Measurements on Na3BO3 (P21/c) find a volume of 12.18 Å³/atom (diffraction). Within a learned potential, on a structure that the potential relaxed and DFT didn't, Na3BO3 (Cc) is found to have a MLIP-relaxed volume (no DFT relaxation) of 11.95 Å³ per atom, a formation energy from a machine-learning potential on its own relaxed structure without DFT relaxation of -2.183 eV atom⁻¹ and a ML-potential decomposition energy (negative if stable, structure relaxed by the potential and not by DFT) of 47 meV per atom.

Within a learned potential, on a structure that the potential relaxed and DFT didn't, Sr₇Mn₅Re₆O₃₂ (R3) is found to have a MLIP-relaxed volume (no DFT relaxation) of 13.74 Å³ per atom, a formation energy from a machine-learning potential on its own relaxed structure without DFT relaxation of -2.249 eV atom⁻¹ and a ML-potential decomposition energy (negative if stable, structure relaxed by the potential and not by DFT) of 53 meV per atom.

Sr3Mn2Re2O12 (P21) was studied in a learned potential, on a structure that the potential relaxed and DFT didn't, where its MLIP-relaxed volume (no DFT relaxation) equals 13.13 Å³ per atom, its formation energy from a machine-learning potential on its own relaxed structure without DFT relaxation equals -2.363 eV atom⁻¹ and its ML-potential decomposition energy (negative if stable, structure relaxed by the potential and not by DFT) equals 9 meV per atom.

Within a learned potential, on a structure that the potential relaxed and DFT didn't, KTiVO₅ (Pmn2₁) is found to have a MLIP-relaxed volume (no DFT relaxation) of 14.29 Å³ per atom, a formation energy from a machine-learning potential on its own relaxed structure without DFT relaxation of -2.699 eV atom⁻¹ and a ML-potential decomposition energy (negative if stable, structure relaxed by the potential and not by DFT) of 55 meV per atom.

Within a learned potential, on a structure that the potential relaxed and DFT didn't, MnTcO₃ (R3c) is found to have a MLIP-relaxed volume (no DFT relaxation) of 10.94 Å³ per atom, a formation energy from a machine-learning potential on its own relaxed structure without DFT relaxation of -1.706 eV atom⁻¹ and a ML-potential decomposition energy (negative if stable, structure relaxed by the potential and not by DFT) of 44 meV per atom.

Within a learned potential, on a structure that the potential relaxed and DFT didn't, CsCo2BO4 (P-62c) is found to have a MLIP-relaxed volume (no DFT relaxation) of 14.73 Å³ per atom, a formation energy from a machine-learning potential on its own relaxed structure without DFT relaxation of -1.839 eV atom⁻¹ and a ML-potential decomposition energy (negative if stable, structure relaxed by the potential and not by DFT) of 48 meV per atom.

Mg₂SnVO₆ (P1) was studied in a learned potential, on a structure that the potential relaxed and DFT didn't, where its MLIP-relaxed volume (no DFT relaxation) equals 10.52 Å³ per atom, its formation energy from a machine-learning potential on its own relaxed structure without DFT relaxation equals -2.577 eV atom⁻¹ and its ML-potential decomposition energy (negative if stable, structure relaxed by the potential and not by DFT) equals 40 meV per atom.

Within a learned potential, on a structure that the potential relaxed and DFT didn't, Sc₂Ni₂Sb (P4/mbm) is found to have a MLIP-relaxed volume (no DFT relaxation) of 16.68 Å³ per atom, a formation energy from a machine-learning potential on its own relaxed structure without DFT relaxation of -0.676 eV atom⁻¹ and a ML-potential decomposition energy (negative if stable, structure relaxed by the potential and not by DFT) of 125 meV per atom.

NiN₂H₆Cl₂ (P2) was studied in a learned potential, on a structure that the potential relaxed and DFT didn't, where its MLIP-relaxed volume (no DFT relaxation) equals 10.44 Å³ per atom, its formation energy from a machine-learning potential on its own relaxed structure without DFT relaxation equals -0.540 eV atom⁻¹ and its ML-potential decomposition energy (negative if stable, structure relaxed by the potential and not by DFT) equals 89 meV per atom.

Within a learned potential, on a structure that the potential relaxed and DFT didn't, Re₂NiOs₂ (I4/mmm) is found to have a MLIP-relaxed volume (no DFT relaxation) of 13.61 Å³ per atom, a formation energy from a machine-learning potential on its own relaxed structure without DFT relaxation of 0.134 eV atom⁻¹ and a ML-potential decomposition energy (negative if stable, structure relaxed by the potential and not by DFT) of 213 meV per atom.

Within a learned potential, on a structure that the potential relaxed and DFT didn't, Li₄CrN₃ (C2/m) is found to have a MLIP-relaxed volume (no DFT relaxation) of 9.90 Å³ per atom, a formation energy from a machine-learning potential on its own relaxed structure without DFT relaxation of -0.639 eV atom⁻¹ and a ML-potential decomposition energy (negative if stable, structure relaxed by the potential and not by DFT) of 33 meV per atom.

LiNiSn (P63/mmc) was studied in a learned potential, on a structure that the potential relaxed and DFT didn't, where its MLIP-relaxed volume (no DFT relaxation) equals 15.01 Å³ per atom, its formation energy from a machine-learning potential on its own relaxed structure without DFT relaxation equals -0.354 eV atom⁻¹ and its ML-potential decomposition energy (negative if stable, structure relaxed by the potential and not by DFT) equals 27 meV per atom.

Ti5As6 (P-3m1) was studied in a learned potential, on a structure that the potential relaxed and DFT didn't, where its MLIP-relaxed volume (no DFT relaxation) equals 18.26 Å³ per atom, its formation energy from a machine-learning potential on its own relaxed structure without DFT relaxation equals -0.787 eV atom⁻¹ and its ML-potential decomposition energy (negative if stable, structure relaxed by the potential and not by DFT) equals 114 meV per atom.

Within a learned potential, on a structure that the potential relaxed and DFT didn't, Li₃DyS₃ (Pm) is found to have a MLIP-relaxed volume (no DFT relaxation) of 19.12 Å³ per atom, a formation energy from a machine-learning potential on its own relaxed structure without DFT relaxation of -1.836 eV atom⁻¹ and a ML-potential decomposition energy (negative if stable, structure relaxed by the potential and not by DFT) of 45 meV per atom.

HgSi₄B₃₀S₁₀ (R3̄m) was studied in a learned potential, on a structure that the potential relaxed and DFT didn't, where its MLIP-relaxed volume (no DFT relaxation) equals 13.89 Å³ per atom, its formation energy from a machine-learning potential on its own relaxed structure without DFT relaxation equals -0.237 eV atom⁻¹ and its ML-potential decomposition energy (negative if stable, structure relaxed by the potential and not by DFT) equals 115 meV per atom.

Mg₂NiRu₃Sn₂ (P4̄m2) was studied in a learned potential, on a structure that the potential relaxed and DFT didn't, where its MLIP-relaxed volume (no DFT relaxation) equals 15.09 Å³ per atom, its formation energy from a machine-learning potential on its own relaxed structure without DFT relaxation equals -0.222 eV atom⁻¹ and its ML-potential decomposition energy (negative if stable, structure relaxed by the potential and not by DFT) equals -8 meV per atom.